formula & symmetry & system & expt. & functional & remark & result \\
\hline
tetragonal intermetallic TiCuAl$_2$ & #99 & - & - & DFT (r2SCAN) & - & volume 15 Å³ per atom \\
Ba3MgO & Pm-3m & +2% biaxial strain in the (001) plane, other dimensions held & - & DFT-PBEsol & - & density of states within about 0.2 eV of the Fermi level 1.010 states/eV per atom; energy relative to the unstrained cell 4.613 meV/atom; mean in-plane stress, positive in tension 1.089 GPa \\
tetragonal intermetallic FeCo$_2$Pd & #99 & - & - & HLE17 & - & net magnetic moment 1.7 μB per atom \\
tetragonal calcium lithium antimonide (CaLiSb) & #139 & - & - & PET-OMAD-S (machine-learned potential) & - & elastic constant C44 13.94 GPa; Poisson's ratio (Hill average) 0.243; longitudinal speed of sound in a polycrystal 4.143 km/s; transverse speed of sound in a polycrystal 2.413 km/s; elastic Debye temperature 271.9 K \\
trigonal calcium magnesium phosphide (CaMg$_2$P$_2$) & #164 & - & - & DFT (r2SCAN) & - & volume 22 Å³ per atom \\
tetragonal intermetallic ZrIr$_2$Pt & #123 & - & - & DFT-PBEsol & - & bulk modulus 284 GPa \\
SiGe & P-6m2 & at 1.5 GPa & - & DFT (r2SCAN) & - & lattice constant a 3.883 Å; lattice constant c 6.417 Å; density 3.992 g/cm³; mean distance to the nearest neighbour 2.367 Å; shortest distance from Si to its first shell of neighbours 2.352 Å; longest distance from Si to its first shell of neighbours 2.383 Å \\
orthorhombic ordered GaP$_{0.5}$Sb$_{0.5}$ & #26 & - & - & hybrid DFT (HSE06) & - & volume 24 Å³ per atom \\
tetragonal intermetallic SrCd$_2$PtPb & #107 & on the lattice of SrMg2PtPb & - & DFT (LDA) & - & calculated band gap 0.0 eV \\
hexagonal intermetallic BaNiIn & #194 & - & - & DFT (r2SCAN) & - & density 5.961 g/cm³; mean distance to the nearest neighbour 2.926 Å; lattice constant a 4.497 Å; lattice constant c 9.889 Å; mean distance from the In site to its 3 nearest neighbours 2.596 Å \\
tetragonal intermetallic Ag$_{10}$CoNi & #139 & - & - & DFT-PBEsol & - & density of states within about 0.4 eV of the Fermi level 0.613 states/eV per atom; spin polarisation near the Fermi level -49.98 %; shear modulus (Hill average) 39.42 GPa; Young's modulus (Hill average) 107.3 GPa; elastic constant C11 162.6 GPa; elastic constant C12 106.3 GPa \\
orthorhombic intermetallic MoPt$_2$ & #71 & -0.8% biaxial strain in the (100) plane & - & DFT-PBEsol & - & lowest optical phonon at the zone centre (negative if imaginary) 114.1 cm⁻¹ \\
tetragonal AgCuSO$_4$ & #82 & - & - & DFT (r2SCAN) & - & mean electron effective mass 0.55 electron masses \\
orthorhombic intermetallic Ti$_2$VAl$_2$ & #38 & - & - & hybrid DFT (HSE06) & - & density of states within about 0.2 eV of the Fermi level 0.562 states/eV per atom \\
tetragonal copper gold arsenide (Cu$_5$AuAs$_2$) & #139 & - & - & DFT-PBEsol & doubtful: the cell and its end members may not have kept one structure & energy of mixing from Cu3As and Au3As in the Pm-3m structure -4.740 meV/atom \\
tetragonal K$_2$AsF$_5$ & #107 & - & - & rSCAN & - & formation energy -2.6 eV per atom \\
SrLaPd2As2 & P-3m1 & - & - & DFT (LDA) & doubtful: it includes the strain energy of another functional's geometry & formation energy -1.1 eV per atom \\
tetragonal cobalt boride (Co$_2$B) & #140 & - & volume = 8.85 Å³/atom (diffraction) & hybrid DFT (HSE06) & - & volume 9 Å³ per atom \\
tetragonal Bi$_3$O$_4$Br & #123 & - & - & hybrid DFT (HSE06) & - & calculated band gap 2.1 eV \\
tetragonal intermetallic NbNi$_2$ & #139 & - & - & DFT-PBEsol & - & volume 13 Å³ per atom \\
ZrNbSe4 & I-4m2 & -0.5% uniaxial strain along [001] & - & hybrid DFT (HSE06) & - & calculated band gap 0.0 eV \\
cubic rubidium sodium indium chloride (Rb$_2$NaInCl$_6$) & #225 & - & - & evGW0@r2SCAN & - & calculated band gap 6.5 eV \\
tetragonal intermetallic CaYTiPt$_2$ & #119 & - & - & r2SCAN+SOC & - & volume 23 Å³ per atom \\
monoclinic Mo$_3$HfSSe$_5$Te$_2$ & #6 & - & - & DFT (LDA) & - & density of states within about 0.4 eV of the Fermi level 0.342 states/eV per atom \\